DFT results

Within HSE, Ag2SrTe2 (space group No. 15) is found to have a formation energy of -0.83 eV/atom. Within HSE, Ga3Co4Mg (space group No. 123) is found to have a lowest optical phonon at the zone centre (negative if imaginary) of 161.0 cm⁻¹. SnGe3O8 (space group No. 12) (+2% uniaxial deformation along [100]) was studied in HSE06@PBE, where its calculated band gap equals 3.09 eV. Nb3B4 (space group No. 71) (+2.4% isotropic strain within the (010) plane) was studied in r²SCAN, where its longest distance from Nb to its first shell of neighbours equals 2.651 Å and its strain normal to the (010) plane equals -1.464 %. Within r²SCAN, Nb7Ta2 (space group No. 12) is found to have a density of states within about 0.2 eV of the Fermi level of 1.382 states/eV per atom. Within WC, NbWPd8 (space group P4/m) is found to have a density of states within about 0.2 eV of the Fermi level of 0.727 states/eV per atom. Within DFT-LDA, CoBaSeSO8 (space group No. 8) (UUD spin structure) (remark: doubtful) is found to have an energy relative to the parallel start of 18.70 meV per Co atom. Within HSE, SnC2N2S2 (space group No. 2) is found to have a calculated smallest direct gap of 3.230 eV. Measurements on SnC2N2S2 (P-1) find an optical gap of 3.37 eV (powder, diffuse reflectance). SnPb5Se6 (space group No. 164) was studied in optB86b-vdW, where its calculated band gap equals 0.18 eV. Na2PbGeO4 (space group No. 23) was studied in r²SCAN (remark: doubtful), where its mean electron effective mass equals 0.74 m_e. Within GGA-PBEsol, NbMnNi2 (space group I4/mmm) is found to have a longitudinal speed of sound in a polycrystal of 6.091 km/s, a transverse speed of sound in a polycrystal of 3.226 km/s and an elastic Debye temperature of 466.4 K. Within r²SCAN, CdAg4La5 (space group No. 123) ((001)-plane biaxial strain: +2%, cell clamped out of plane) is found to have a density of states within about 0.2 eV of the Fermi level of 0.909 states/eV per atom and a mean in-plane stress, positive in tension of 2.117 GPa. Within v2-sregTM, PtNi4Co2Mn (space group No. 42) is found to have a density of states within about 0.2 eV of the Fermi level of 0.765 states/eV per atom, a spin polarisation near the Fermi level of -54.98 % and a largest spin moment on one atom of 3.426 μB. Within SG4, TiHfIn (space group P4/nmm) is found to have a formation energy of 0.01 eV/atom. Within r²SCAN, Ag2NaRbSe2 (space group No. 12) is found to have a formation energy of -0.66 eV/atom. PtPdLaGe2 (space group No. 119) was studied in HSE12, where its density of states within about 0.2 eV of the Fermi level equals 0.389 states/eV per atom.